Simulation summary

Crystal, Symmetry, System, Method, Remark, Result, measured
(10-10)-oriented gallium mononitride surface, -, -, r²SCAN+D3, -, semilocal ionisation energy 5.99 eV; semilocal electron affinity 3.57 eV, "electron affinity 4.06 eV ((10-10) face, scanning tunnelling spectroscopy in vacuum); GaN (P63mc): ionisation energy 7.5 eV (p-type; sum of electron affinity and band gap)"
(010)-oriented barium digermanate surface, Cmce, -, r²SCAN+rVV10, -, semilocal ionisation energy 5.57 eV; semilocal electron affinity 2.76 eV, -
(11-20)-oriented ordered GeTe0.5Se0.5 surface, R3m, -, r²SCAN+rVV10, -, semilocal ionisation energy 4.71 eV; semilocal electron affinity 4.14 eV, -
(11-20)-oriented ferroelectric lithium metaniobate surface, R3c, atoms: as cut, r²SCAN+rVV10, -, semilocal ionisation energy 9.36 eV; semilocal electron affinity 5.36 eV, LiNbO3 (R3c): electron affinity 1.5 eV
boron subarsenide (B6As), -, (01-12) facet, r²SCAN+rVV10, -, semilocal ionisation energy 6.28 eV; semilocal electron affinity 3.42 eV, -
(11-20)-oriented magnesium metastannate surface, R3c, against: GaN, r²SCAN+rVV10, -, semilocal ionisation energy 8.32 eV; semilocal electron affinity 5.11 eV, -
(010)-oriented Ca4N2S surface, Pnma, -, r²SCAN+rVV10, -, semilocal ionisation energy 2.86 eV; semilocal electron affinity 0.45 eV, -
PrBi2O4Cl, P4/mmm, "(100) surface, against: CdTe", r²SCAN+rVV10, 4f levels left out, semilocal ionisation energy 5.50 eV; semilocal electron affinity 3.90 eV, -
(110)-oriented ordered Mg0.25Zn0.75Se surface, I-42m, atoms: as cut, r²SCAN+rVV10, from the mean of two faces 0.5 eV apart, semilocal ionisation energy 5.43 eV; semilocal electron affinity 3.24 eV, -
(110)-oriented LiZn2GaS4 surface, I-42m, -, r²SCAN+rVV10, from the mean of two faces 0.6 eV apart; about 0.7 eV less on a face of like energy, semilocal ionisation energy 6.52 eV; semilocal electron affinity 3.41 eV, -
(110)-oriented aluminium antimonide surface, -, against: water, r²SCAN+rVV10, -, semilocal ionisation energy 5.06 eV; semilocal electron affinity 3.62 eV, "ionisation energy 5.22 eV ((110) face), electron affinity 3.65 eV (single crystal, (110) face, photoelectric threshold minus gap)"
(110)-oriented cubic barium zirconium oxide surface, -, -, r²SCAN+rVV10, -, semilocal ionisation energy 6.33 eV; semilocal electron affinity 2.60 eV, -
(001)-oriented BaLaCuSe3 surface, Pnma, -, r²SCAN+rVV10, -, semilocal ionisation energy 2.97 eV; semilocal electron affinity 1.59 eV, -
(110)-oriented CuInSeS surface, Cc, -, DFT (r2SCAN), -, semilocal ionisation energy 5.17 eV; semilocal electron affinity 4.89 eV, -
(001)-oriented AgIn3As2S2 surface, P-4m2, against: InP, r²SCAN+rVV10, -, semilocal ionisation energy 5.43 eV; semilocal electron affinity 5.24 eV, -
(10-10)-oriented strontium monoaluminate surface, P63, -, DFT (r2SCAN), a learned potential puts a cut that couldn't be used 0.19 J/m² lower, semilocal ionisation energy 6.47 eV; semilocal electron affinity 1.67 eV, -
(001)-oriented SbBO3 surface, C2/c, -, r²SCAN+rVV10, -, semilocal ionisation energy 6.47 eV; semilocal electron affinity 2.59 eV, -
(101)-oriented calcium-ferrite-type CaGa2O4 surface, Pnma, atoms: as cut, r²SCAN+rVV10, -, semilocal ionisation energy 8.40 eV; semilocal electron affinity 4.29 eV, -
(11-1)-oriented Cu2Al2TeSe3 surface, C2, "atoms: as cut, against: water", r²SCAN+rVV10, -, semilocal ionisation energy 4.93 eV; semilocal electron affinity 3.56 eV; margin for making hydrogen at pH 7 without a hybrid 0.47 eV; margin for making oxygen at pH 7 without a hybrid -0.32 eV; limiting margin for splitting neutral water without a hybrid -0.32 eV, -
(110)-oriented cadmium germanium diphosphide chalcopyrite surface, -, against: InP, r²SCAN+rVV10, -, semilocal ionisation energy 5.35 eV; semilocal electron affinity 4.05 eV, "CdGeP2 (chalcopyrite, I-42d): electron affinity 3.98 eV"
(01-12)-oriented ZnHfF6 surface, R-3, atoms: as cut, r²SCAN+rVV10, -, semilocal ionisation energy 10.48 eV; semilocal electron affinity 3.64 eV, -
(100)-oriented ordered Ba0.0625Sr0.9375O surface, Im-3m, -, r²SCAN+rVV10, -, semilocal ionisation energy 3.85 eV; semilocal electron affinity 0.36 eV, -
BeAl2SiN4, Pc, (010) surface, DFT (r2SCAN), -, semilocal ionisation energy 6.21 eV; semilocal electron affinity 0.47 eV, -
(001)-oriented ZnMnGeO4 surface, P4322, -, r²SCAN+U+rVV10, -, semilocal ionisation energy 4.87 eV; semilocal electron affinity 3.61 eV, -
Cs3Te2S, C2/m, (11-1) surface, r²SCAN+rVV10, -, semilocal ionisation energy 3.64 eV; semilocal electron affinity 2.42 eV, -
(011)-oriented Y2HfS5 surface, Pnma, -, r²SCAN+rVV10, -, semilocal ionisation energy 4.86 eV; semilocal electron affinity 3.35 eV, -
(010)-oriented SrYScTe4 surface, Pnma, against: water, r²SCAN+rVV10, -, semilocal ionisation energy 4.86 eV; semilocal electron affinity 4.15 eV; margin for making hydrogen at pH 7 without a hybrid -0.13 eV; margin for making oxygen at pH 7 without a hybrid -0.39 eV; limiting margin for splitting neutral water without a hybrid -0.39 eV, -
(10-14)-oriented CaHfN2 surface, R-3m, atoms: as cut, r²SCAN+rVV10, -, semilocal ionisation energy 3.90 eV; semilocal electron affinity 3.08 eV, -
(100)-oriented Ca2AlNbO6 surface, Fm-3m, -, r²SCAN+rVV10, from the mean of two faces 0.7 eV apart; about 1.6 eV more on a face of like energy; the crystal distorts in a learned potential, semilocal ionisation energy 5.50 eV; semilocal electron affinity 2.00 eV, -
BiAlTeO6, P312, (11-22) surface, r²SCAN+rVV10, -, semilocal ionisation energy 6.71 eV; semilocal electron affinity 3.62 eV, -
(01-12)-oriented magnesium orthotellurate surface, R-3, atoms: as cut, r²SCAN+rVV10, -, semilocal ionisation energy 5.52 eV; semilocal electron affinity 1.45 eV, -
(312)-oriented ordered Cd0.2Zn0.8S surface, I-4, -, r²SCAN+rVV10, -, semilocal ionisation energy 6.32 eV; semilocal electron affinity 3.90 eV, -